Simulation summary

| compound | space group | theory | bulk elastic modulus [GPa] | lab value |
|---|---|---|---|---|
| Zn4PdRh2 | I4/mmm | DFT-r2SCAN | 154 | - |
| CrGeSe3 | P21/m | r2SCAN+rVV10 | 40 | - |
| Ni9MnZr2 | P4/mmm | DFT-r2SCAN | 183 | - |
| monoclinic Na3YCl6 | P21/c | r2SCAN+rVV10 | 25 | - |
| IrRhSr6 | Amm2 | r2SCAN+rVV10 | 22 | - |
| AlIn3Ca4 | P4/mmm | DFT-r2SCAN | 38 | - |
| Ba2Pt | P-3m1 | r2SCAN+rVV10 | 16 | - |
| Pd9MnZr2 | P4/mmm | DFT-r2SCAN | 174 | - |
| SnNb2Ta | Ama2 | DFT-r2SCAN | 178 | - |
| Pt4Hf3 | R-3 | DFT-r2SCAN | 203 | - |
| CuCoLa3 | P-1 | DFT-r2SCAN | 38 | - |
| ZnSc2Ge2 | P4/mbm | DFT-r2SCAN | 95 | - |
| Sc2PtAg | Fm-3m | DFT-r2SCAN | 121 | - |
| C8H10CdK2N2 | C2/c | r2SCAN+rVV10 | 11 | - |
| Ca4MgNi3Si8O24 | C2 | r2SCAN+U | 122 | - |
| Y2MnSe4 | Fd-3m | r2SCAN+rVV10 | 60 | - |
| Rh2ZnGa | P4/mmm | DFT-r2SCAN | 206 | - |
| SiPN3 | Cc | DFT-r2SCAN | 147 | - |
| CeCoIn5 | P4/mmm | DFT-r2SCAN | 65 | bulk modulus 78.2 GPa (tetragonal HoCoGa5 type, powder, 295 K, high-pressure x-ray diffraction) |
| In4AgSc5 | P4/mmm | DFT-r2SCAN | 74 | - |
| AlPtCaBa | R3m | r2SCAN+rVV10 | 26 | - |
| Sr3Zn2In2 | C2/m | DFT-r2SCAN | 32 | - |
| GaAlF6 | R-3 | DFT-r2SCAN | 44 | - |
| C10H11BrN4 | P-1 | r2SCAN+rVV10 | 13 | - |